Calculated properties

- (001) AgCuAl2Se4 surface in I-42m, Ag (out of AgCu) termination above 2 Se, from the bulk band edges: HSE06 IP 5.1 eV
- (110) Co(BF4)F surface in C2/c, F termination above BF, from the bulk band edges: r2SCAN+U IP 8.5 eV
- (100) cubic double perovskite Ba2YBiO6 surface, YBiO4 termination above Ba2O2, from the bulk band edges: r²SCAN IP 5.3 eV
- (001) BiMnGaO5 surface in Pbam, a half layer of Bi2O2 termination above MnO2, from the bulk band edges: r2SCAN+U IP 4.9 eV
- SrGa2Sb2O7 in R32, (0001) surface, ending in half a plane of O over Sb, from the bulk band edges: HSE06 IP 7.1 eV
- (0001) molybdenum sulfide selenide surface in P-6m2, Se termination above Mo, from the bulk band edges: r2SCAN+rVV10 IP 5.3 eV
- (111) β-tin selenide surface, SnSe termination above SnSe, from the bulk band edges: HSE06 IP 4.6 eV; vs lab value: SnSe (orthorhombic (GeS-type, Pnma)): ionisation energy 4.92 eV ((100) face, XPS secondary cut-off)
- (100) BaSr2TiO5 surface in Immm, BaSr2TiO5 termination above BaSr2TiO5, from the bulk band edges: r²SCAN IP 4.0 eV
- Mg3Hg2Se5 in I-4m2, (1110) surface, ending in Mg3Hg2Se5 over Mg3Hg2Se5, from the bulk band edges: r2SCAN+rVV10 IP 5.8 eV
- (011) SrGa2Te4 surface in Cccm, 2 Te termination above SrGa2, from the bulk band edges: r2SCAN+rVV10 IP 5.6 eV
- (001) Ti2Pt2GaBi surface in I-42d, a half layer of Pt termination above Ti, from the bulk band edges: r²SCAN IP 4.6 eV
- CuSeO3 in P-1, (001) surface, ending in half a plane of Cu over SeO, from the bulk band edges: r²SCAN IP 5.8 eV
- Cd4Te3Se in Pmm2, (010) surface, ending in CdTe over CdTe and CdTe, from the bulk band edges: r2SCAN+rVV10 IP 5.5 eV
- (101) Zr2Pd2GaBi surface in I-42d, ZrBi termination above Pd and ZrGa, from the bulk band edges: HSE06 IP 4.2 eV
- (001) CaMgSnO4 surface in Imma, Sn2O4 termination above Ca, from the bulk band edges: r²SCAN IP 6.5 eV
- (11-20) Li4TaNb3O12 surface in R3, a half layer of O termination above a half layer of O and 2 O, from the bulk band edges: HSE06 IP 9.2 eV
- (1110) MgHg4Te5 surface in I-4m2, MgHg4Te5 termination above MgHg4Te5, from the bulk band edges: HSE06 IP 5.4 eV
- (111) tin disulfide surface in Fd-3m, a half layer of Sn termination above 4 S, from the bulk band edges: r²SCAN IP 6.4 eV; vs lab value: SnS2 (P-3m1): ionisation energy 6.44 eV (single crystal, 300 K, slight surface contamination, possible band bending, XPS)
- (010) Ba2GaSbS5 surface in Pnma, Ba termination above S, from the bulk band edges: r2SCAN+rVV10 IP 3.9 eV
- CaAg2ZrF8 in I-4, (100) surface, ending in F over F and 2 F, from the bulk band edges: r²SCAN IP 6.3 eV
- (100) BaSr3Ti4O12 surface in I4mm, BaSr3O4 termination above Ti4O8, from the bulk band edges: r²SCAN IP 3.5 eV
- Na3NiH5 in Cmcm, (110) surface, ending in H over Na, from the bulk band edges: r²SCAN IP 3.7 eV
- (010) MgZnO2 surface in Pna21, MgZnO2 termination above MgZnO2, pattern: 1 of 2 that end so, from the bulk band edges: r²SCAN IP 6.1 eV
- (010) SrYAgTe3 surface in Cmcm, Sr termination above 2 Te, from the bulk band edges: HSE06 IP 3.6 eV
- (11-1) FeRuO4 surface in P21/c, O termination above FeRuO2, from the bulk band edges: r²SCAN IP 6.6 eV
- (105) Ag3InAl2Se6 surface in I-4, Ag termination above Se and Ag, from the bulk band edges: HSE06 IP 6.2 eV
- (011) AgScSnS4 surface in Imma, a half layer of Sn termination above Ag, from the bulk band edges: HSE06 IP 6.1 eV
- (001) La3SbN2 surface in Pmmn, Sb termination above 2 La, from the bulk band edges: HSE06 IP 2.7 eV
- (100) Na2Li2B2O5 surface in Cmcm, Na2Li2B2O5 termination above Na2Li2B2O5, from the bulk band edges: r²SCAN IP 5.8 eV
- (0001) erbium oxyselenide surface in P-3m1, O termination above Er, from the bulk band edges: HSE06 (remark: 4f levels left out) IP 5.0 eV
- Mn2Si(P2O7)2 in C2/c, (001) surface, ending in O over O and P, from the bulk band edges: HSE06 IP 8.4 eV
- (210) Ba4TiAs4 surface in P-43n, As (out of Ba5As2) termination above Ba, As, Ba2As (out of Ba5As), Ti, 4 Ba (out of Ba5As) and As, from the bulk band edges: r2SCAN+rVV10 IP 3.5 eV